C2H8N8O6 (P-1): theory against experiment

### Volume
| source | value | notes |
|---|---|---|
| r2SCAN+rVV10 | 8.59 Å³/atom | calculated |
| lab | 8.94 Å³/atom | 153 K, diffraction |